{"formula": "FeCuCa2O4", "sg": "P4/mmm, tetragonal", "case": "ε_biax = +3.6% in the (001) plane", "xc": "DFT (PBEsol)", "density of states within about 0.2 eV of the Fermi level [states/eV per atom]": 0.405, "spin polarisation near the Fermi level [%]": -62.82, "largest spin moment on one atom [μB]": 3.005, "energy relative to the unstrained cell [meV/atom]": 29.82, "mean in-plane stress, positive in tension [GPa]": 12.25}
{"formula": "manganese phosphide", "sg": "P63/mmc, hexagonal", "measured": "MnP (Pnma): ordered moment = 1.3 μB (for Mn)", "xc": "AM05", "remark": "doubtful: it relaxed to a cell whose proportions differ from the given one's by over 8%", "density of states within about 0.2 eV of the Fermi level [states/eV per atom]": 0.809, "mean Fermi velocity [10⁵ m/s]": 2.931, "spin polarisation near the Fermi level [%]": 16.61, "largest spin moment on one atom [μB]": 1.079}
{"formula": "Rh3Hf", "sg": "Pm-3m, cubic", "xc": "SCAN", "density of states within about 0.2 eV of the Fermi level [states/eV per atom]": 0.753, "mean Fermi velocity [10⁵ m/s]": 4.810}
{"formula": "PdFeB2", "sg": "Imma, orthorhombic", "xc": "DFT (PBE)", "density of states within about 0.2 eV of the Fermi level [states/eV per atom]": 0.475, "spin polarisation near the Fermi level [%]": -47.78, "largest spin moment on one atom [μB]": 0.904}
{"formula": "SbB3N4", "sg": "Imm2, orthorhombic", "case": "3 GPa", "xc": "r2SCAN+SOC", "density of states within about 0.2 eV of the Fermi level [states/eV per atom]": 0.195}
{"formula": "Nb2TiHfSi4", "sg": "Pm, monoclinic", "case": "ε_biax = +1.5% in the (100) plane", "xc": "DFT-LDA", "density of states within about 0.2 eV of the Fermi level [states/eV per atom]": 0.525}
{"formula": "δ-SnAu", "sg": "P63/mmc, hexagonal", "xc": "DFT-LDA", "density of states within about 0.2 eV of the Fermi level [states/eV per atom]": 0.330, "mean Fermi velocity [10⁵ m/s]": 11.37}
{"formula": "dimanganese antimonide", "sg": "P4/nmm, tetragonal", "measured": "ordered moment = 3.87 μB (single crystal, for Mn, single-crystal neutron diffraction extrapolated to 0 K)", "xc": "DFT (PBEsol)", "remark": "not the ground state", "density of states within about 0.2 eV of the Fermi level [states/eV per atom]": 0.908, "spin polarisation near the Fermi level [%]": -11.11, "largest spin moment on one atom [μB]": 2.905}
{"formula": "PdPtSi2", "sg": "P21/m, monoclinic", "case": "ε_biax = -3% in the (010) plane", "xc": "DFT (PBEsol)", "density of states within about 0.2 eV of the Fermi level [states/eV per atom]": 0.208, "energy relative to the unstrained cell [meV/atom]": 19.27, "mean in-plane stress, positive in tension [GPa]": -7.438}
{"formula": "SnSiAs2", "sg": "P3m1", "xc": "LAK", "density of states within about 0.2 eV of the Fermi level [states/eV per atom]": 0.450, "mean Fermi velocity [10⁵ m/s]": 6.060}
{"formula": "Zn5Ca", "sg": "P6/mmm, hexagonal", "xc": "DFT (PBEsol)", "density of states within about 0.2 eV of the Fermi level [states/eV per atom]": 0.334, "Drude plasma energy (mean over directions) [eV]": 6.194, "Drude plasma energy (in the basal plane) [eV]": 5.924, "Drude plasma energy (along c) [eV]": 6.700, "resistivity times mean free path, ρλ (mean over directions) [10⁻¹⁶ Ω m²]": 11.87, "resistivity times mean free path, ρλ (in the basal plane) [10⁻¹⁶ Ω m²]": 12.27}
{"formula": "CdAl", "sg": "R-3m", "case": "on the lattice of MgAl", "xc": "DFT (PBE)", "density of states within about 0.2 eV of the Fermi level [states/eV per atom]": 0.341, "mean Fermi velocity [10⁵ m/s]": 14.25}